| formula | space group | system | method | remark | result | measured |
|---|---|---|---|---|---|---|
| α-germanium selenide | Pnma, orthorhombic | sheet, layer number N = 1 | rev-vdW-DF2 | - | ionisation energy 4.7 eV | GeSe (orthorhombic layered, Pnma): ionisation energy = 5.48 eV (XPS) |
| BN | - | sheet | PBEsol+D3(BJ) | - | ionisation energy 5.9 eV | - |
| ScCu2AlO4 | C2/m, monoclinic | neutral Al-on-Sc antisite, 32-site supercell, all Δμ = 0 relative to the elemental phases | PET-OMAD-S (machine-learned potential) | - | E_f 1.2 eV | - |
| vacancy-ordered double perovskite Rb2TeCl6 | Fm-3m | (111) surface, 18.3 Å film | r²SCAN | - | electron affinity (EA) 3.5 eV | - |
| dizirconium silicide (Zr2Si) | I4/mcm, tetragonal | - | RPBE | - | calculated E_g 0.0 eV | band gap = 0 eV (tetragonal, metallic, no gap) |
| OsPtO4 | Cmmm, orthorhombic | - | GGA-PBE | - | a-axis length 6.433 Å; b lattice parameter 6.442 Å; unit-cell edge length c 3.247 Å; D_calc 11.09 g/cm³; avg. NN distance r_NN 1.972 Å; shortest nearest-neighbor distance 1.925 Å | - |
| AuS | P63mc | (10-10) surface, 6.6 Å film | GGA-PBEsol | - | workfunction 5.8 eV | - |
| (11-20)-oriented CuGaSTe surface | R3m, rhombohedral | 6.0 Å thick film | PBE+D3(BJ) | doubtful: it includes the strain energy of another functional's geometry | specific surface energy 0.5 J m-2 | - |
| Al8P7Sb | Cm | - | GGA-PBE | - | reciprocal of the direction-averaged inverse hole effective mass 0.319 m0 | - |
| (100)-oriented BiYO2Te surface | I4mm, tetragonal | 7.8 Å thick film | GGA-PBEsol | doubtful: it includes the strain energy of another functional's geometry | specific surface energy 1.0 J m-2 | - |
| (100)-oriented rutile germanium dioxide surface | - | 4.4 Å thick film | GGA-PBEsol | - | electron affinity (EA) 6.0 eV | - |
| TaTiRu2 | P4/mmm, tetragonal | - | GGA-PBE | - | density of electronic states g(E) within roughly 0.2 eV on either side of the Fermi level 0.826 states/eV per atom; ⟨v_F⟩ 2.969 10⁵ m/s | - |
| Na3AgGe2S6 | P1 | - | r2SCAN0 | - | calculated E_g 3.6 eV | - |
| In2SbAs | P-4m2 | neutral As interstitial, 32-atom cell, from the pure elements | DFT-LDA | doubtful: it includes the strain energy of another functional's geometry | E_f 1.5 eV | - |
| (110)-oriented Al2PAs surface | Pmn21, orthorhombic | 13.6 Å thick film | GGA-PBEsol | - | specific surface energy 0.8 J m-2 | - |
| CSi2 | P3m1, trigonal | neutral O interstitial defect, 24 atoms/cell | GGA-PBEsol | doubtful: the cells may differ in a second way, such as a distortion that only some of them made, so their differences needn't come from the stated change | largest displacement of a host atom 1.200 Å | - |